TaN, (11-20) film, about 7 Å thick, with Mo for the outermost Ta | HSEsol | largest atomic spin magnetic moment: 0.341 μB
(11-20) ZrWC2 surface [P-6m2], t_film = 9.1 Å | WC | density of electronic states g(E) within roughly 0.2 eV on either side of the Fermi level: 0.602 states/eV per atom
Mg3ZnS3O [Amm2] | HSEsol | theoretical maximum gap around the Fermi energy: 3.109 eV | theoretical HOMO-LUMO gap: 3.109 eV
3R-InSe | PBE+D3(BJ) (remark: doubtful: the gap is so narrow that the bands may be inverted) | electron band mass: 0.06 mₑ; vs experiment: electron mass 0.138 m_e (gamma polytype, rhombohedral, in the basal plane, cyclotron mass measurement)
HfSnSe3Te [P3m1], selenium-site chlorine (site 1 of 3), with 8.33% chlorine | rev-vdW-DF2 | density of electronic states g(E) within roughly 0.4 eV on either side of the Fermi level: 0.241 states/eV per atom
Ba2GeSi [Amm2], neutral Ba vacancy (next to 8 Ba, 4 Ge and 3 Si), 28-atom cell | PBEsol | average nearest-neighbor outward relaxation at the defect site: -0.021 Å | largest displacement magnitude among host-lattice atoms: 0.180 Å
(11-20) CoAgAl4 surface [R-3m], t_film = 8.3 Å | PBE | E_surf: 1.20 J/m2
rutile VO2 [P42/mnm], (001) surface, 7.1 Å film | PBE | average nearest-neighbour interatomic distance: 1.834 Å | geometric slab thickness excluding atomic radii: 5.662 Å | minimum interatomic distance: 1.768 Å
In4Al3GaSe4Te4, isolated sheet | PBE (remark: doubtful: the cell and its end members may not have kept one structure) | enthalpy of mixing from the two-dimensional end members InGaSeTe and InAlSeTe of the same structure type: -3.319 meV atom⁻¹
Ti3CrN4 [P4/mmm], nitrogen-site sulfur (next to 1 Cr and 5 Ti), sublattice concentration 1/16 | r2SCAN | substitution energy: 3.06 eV
(0 0 1) pyrite-type RuS2 surface [Pa-3], t_film = 5.6 Å | PBEsol | theoretical E_g (direct): 0.867 eV; vs experiment: bulk RuS2 (Pa-3): smallest direct gap 1.85 eV
(0 0 1) Ru2Rh surface [C2/c], t_film = 10.6 Å | PET-MAD-S 1.6 (machine-learned potential) | E_surf: 2.66 J/m2
AlBN2, (11-20) thin film, approx. thickness 7 Å, P instead of the outermost N | PBE | E_vac − E_VBM: 5.31 eV
(11-20) HfZr2NbN4 surface [P-6m2], t_film = 7.7 Å | PBEsol | E_surf: 2.72 J/m2
HfZrN2 [P-1], nitrogen-site carbon (next to 4 Hf and 2 Zr), sublattice concentration 1/16 | PBE | unit-cell edge length a: 3.236 Å | b-axis lattice constant: 5.604 Å | c-axis lattice parameter: 5.617 Å | ⟨d⟩ from the doped site to its 6 NNs: 2.272 Å | relative change in volume per atom: 0.472 %
ottemannite Sn2S3 | HSE06@PBE | theoretical E_g (direct): 1.116 eV
WMoN2 [Pmc21], molybdenum-site antimony, sublattice concentration 1/8 | r2SCAN | unit-cell edge length a: 2.865 Å | b-axis lattice constant: 5.056 Å | c-axis lattice parameter: 5.735 Å | ⟨d⟩ from the doped site to its 6 NNs: 2.370 Å | relative change in volume per atom: 2.664 %
Sc3AlO6 [R3] | PBEsol | V/N: 10.7 Å3/atom
CuAl4 [Immm] | r2SCAN | density of electronic states g(E) within roughly 0.4 eV on either side of the Fermi level: 0.384 states/eV per atom
(10-11) Ge3Si surface [R-3m], H-terminated 10.3 Å slab | PBEsol | electron affinity χ: 3.69 eV
YAlO3 [R-3c], (11-20) surface, 8.0 Å film | PBE | electron affinity χ: 2.50 eV
(1 0 0) rutile SnO2 surface [P42/mnm], t_film = 11.9 Å | PBEsol | electron affinity χ: 6.53 eV; vs experiment: SnO2 (P42/mnm): electron affinity 4.8 eV
Cd4TeSe3 [P-43m] | PET-OMAD-S (machine-learned potential) | V/N: 29.6 Å3/atom
GaAl5P4Sb2 [Cm], aluminum-site magnesium (site 3 of 5), with 10% magnesium | LDA | theoretical HOMO-LUMO gap: 0.000 eV